compound & space group & case & functional & remark & result & observed \\
\hline
CuSn$_4$ & Ccce & (110)-oriented surface, 8.3 Å thick layer & GGA-PBE & doubtful: it includes the strain energy of another functional's geometry & surface energy 0.38 J/m2 & - \\
ScVAl$_2$ & Pmmm & (110)-oriented surface, 4.6 Å thick layer & GGA-PBE & doubtful: it includes the strain energy of another functional's geometry & surface energy 1.35 J/m2 & - \\
Cs$_4$Hg$_2$TeS$_3$ & Pm & - & GGA-PBEsol & - & density 4.961 g/cm³; mean distance to the nearest neighbour 2.842 Å; lattice constant a 8.121 Å; lattice constant b 4.648 Å; lattice constant c 10.26 Å; β of the conventional cell 91.46 ° & - \\
HfSnSe4 & P-3m1 & - & HSE06 hybrid DFT & - & calculated widest gap near the Fermi level 1.125 eV; calculated gap between filled and empty levels 1.125 eV & - \\
tetragonal LaC2 & I4/mmm & (001) surface, 6.5 Å film & DFT-LDA & - & density of states within about 0.2 eV of the Fermi level 0.305 states/eV per atom & - \\
InGaTe$_2$ & R$\bar{3}$m & neutral vacant Ga site, 28 atoms/cell & r2SCAN meta-GGA & - & density of states within about 0.4 eV of the Fermi level 0.333 states/eV per atom & - \\
GdScSi$_2$ & Amm2 & (010)-oriented surface, 8.3 Å thick layer & GGA-PBE & - & calculated band gap 0.00 eV & - \\
Sn2GeSi & R3m & (11-20) surface, 6.4 Å film, hydrogen-capped & RPBE & doubtful: it includes the strain energy of another functional's geometry & surface energy relative to the bulk and H2 molecules 0.333 J/m² & - \\
orthorhombic platinum monosilicide & Pnma & - & GGA-PBE & - & lattice constant a 5.657 Å; lattice constant b 3.636 Å; lattice constant c 5.978 Å; density 12.06 g/cm³; mean distance to the nearest neighbour 2.437 Å; shortest distance between two atoms 2.437 Å & a = 5.93 Å (oP8, on the paper's own axes), density = 12.4 g/cm³ (orthorhombic, 298 K) \\
YCuCoP$_2$ & I$\bar{4}$m2 & - & GGA-PBEsol & - & density of states within about 0.2 eV of the Fermi level 0.349 states/eV per atom & - \\
Heusler Co$_2$FeSi & - & Ga at the Si position, site fraction 1/8 & DFT-LDA & doubtful & density of states within about 0.4 eV of the Fermi level 0.866 states/eV per atom; spin polarisation near the Fermi level -47.54 % & - \\
SnGeS$_2$ & Pmc2$_1$ & 2D form, 3-layer & DFT-LDA & doubtful & electron affinity 3.36 eV & - \\
Pt2Mo-type VNi$_2$ & - & neutral vanadium-on-Ni antisite, Ni-rich limit, 27-atom supercell & PET-OMat-S (machine-learned potential) & - & formation energy 1.52 eV & - \\
CdAl & R$\bar{3}$m & (10$\bar{1}$0)-oriented surface, 5.1 Å thick layer & GGA-PBEsol & - & mean distance to the nearest neighbour 2.745 Å; distance between the film's outermost nuclei 3.134 Å; shortest distance between two atoms 2.701 Å & - \\
Ga3AlIn2N6 & P31m & - & PET-MAD-S 1.6 (machine-learned potential) & without LO-TO splitting & highest zone-center phonon 741 cm-1 & - \\
GaIn$_3$N$_4$ & P$\bar{4}$3m & Mg at the Ga position, site fraction 1/4 & GGA-PBE & - & substitution energy 0.59 eV & - \\
B2 cobalt monoaluminide & - & - & GGA-PBE & - & lattice constant a 2.851 Å & a = 2.86 Å (CsCl type) \\
InGa$_2$Se$_3$ & Cm & 2D form, layer count 1 & PET-OMat-S+D3(BJ) (machine-learned potential) & - & cleavage energy 0.30 J/m2 & - \\
HfTiCo2Sb2 & R3m & - & GGA-PBEsol & - & lattice constant a 4.178 Å; lattice constant c 20.48 Å; density 9.454 g/cm³; mean distance to the nearest neighbour 2.520 Å; shortest distance between two atoms 2.490 Å & - \\
rhombohedral germanium(II) selenide & - & (11$\bar{2}$0)-oriented surface, 3.9 Å thick layer & GGA-PBE & - & ionization potential 4.86 eV & GeSe (orthorhombic layered, Pnma): ionisation energy = 5.48 eV (XPS) \\
BaAl$_2$Te$_4$ & I422 & (100)-oriented surface, 8.5 Å thick layer & GGA-PBEsol & - & mean distance to the nearest neighbour 2.754 Å; distance between the film's outermost nuclei 7.228 Å; shortest distance between two atoms 2.621 Å & - \\
CuInTe2 & I-42d & (110) surface, 6.7 Å film & PBEsol+D3 & - & ionization potential 4.85 eV & - \\
rutile magnesium difluoride & P4$_2$/mnm & (001)-oriented surface, 10.8 Å thick layer & GGA-PBE & - & mean distance to the nearest neighbour 1.953 Å; distance between the film's outermost nuclei 9.343 Å; shortest distance between two atoms 1.892 Å & - \\
Ta$_2$O$_5$ (tantalum(V) oxide) & Cmmm & (010)-oriented surface, 6.5 Å thick layer & GGA-PBE & - & electron affinity 3.55 eV & Ta2O5 (phase not stated): electron affinity = 3.3 eV \\
NaCl-type thallous iodide & - & (001)-oriented surface, 14.2 Å thick layer & revPBE & - & calculated smallest direct gap 2.754 eV & bulk TlI (Cmcm): band gap = 2.8 eV \\
Pd4GeSi & P-6 & neutral Ge-on-Si antisite (site 2 of 2), 36-atom cell & GGA-PBEsol & - & density of states within about 0.4 eV of the Fermi level 0.218 states/eV per atom & - \\
TlIn & R$\bar{3}$m & Cd at the Tl position, site fraction 1/16 & GGA-PBEsol & doubtful & density of states within about 0.4 eV of the Fermi level 0.664 states/eV per atom & - \\
Ni2TiSnO6 & R3 & - & MACE-MPA-0 (machine-learned potential) & - & volume 11.0 Å³/atom & - \\
LaMnSi$_2$ & Cmcm & - & r2SCAN meta-GGA & - & calculated band gap 0.00 eV & - \\
GaAl3O6 & R-3 & Cd substituting for Ga, 1 in 4 & GGA-PBE & - & substitution energy 4.42 eV & - \\
LaCuGa$_3$ & I4mm & - & GGA-PBEsol & - & density of states within about 0.4 eV of the Fermi level 0.315 states/eV per atom & - \\
InAl$_5$ & P2/m & - & GGA-PBE & - & volume 18.4 Å³/atom & - \\